Computed values

| compound | symmetry | system | theory | result | measured |
|---|---|---|---|---|---|
| Ag<sub>2</sub>Hg<sub>2</sub>AsI<sub>3</sub> | #115 | - | r2SCAN meta-GGA | formation energy -0.2 eV per atom | - |
| LiGe<sub>2</sub>SbTe<sub>4</sub> | #160 | - | r²SCAN+rVV10 | bulk modulus 38 GPa | - |
| Mn<sub>4</sub>Al<sub>3</sub>Si<sub>5</sub> | #3 | - | r2SCAN meta-GGA | shear modulus 95 GPa; Young's modulus 229 GPa | - |
| BF<sub>3</sub> | #176 | - | rev-vdW-DF2 | volume 14 Å³ per atom | BF3 (P-1): volume = 14.54 Å³/atom (diffraction) |
| CaHfNi<sub>2</sub>BiSb | #115 | temperature: 300 | Boltzmann equation in r²SCAN | mean lattice thermal conductivity in r2SCAN at 300 K 6.3 W/(m K); lattice thermal conductivity in its worst direction at 300 K by the Boltzmann equation in r2SCAN 6.08 W/(m K); ratio of the best direction's lattice thermal conductivity to the worst's at 300 K by the Boltzmann equation in r2SCAN 1.06; mean width of the phonons, as a share of their frequency, at 300 K by the Boltzmann equation in r2SCAN 0.84 %; share of the lattice thermal conductivity that is tunnelling between modes at 300 K by the Boltzmann equation in r2SCAN 1.02 % | - |
| HfCuSi | Pnma | (013) surface | DFT (PBEsol) | work function 4.2 eV | - |
| Ag<sub>2</sub>NiPdO<sub>4</sub> | #10 | - | r²SCAN+U | volume 12 Å³ per atom | - |
| Ca<sub>3</sub>MgB<sub>8</sub>O<sub>16</sub> | #7 | - | r2SCAN meta-GGA | formation energy -2.9 eV per atom | - |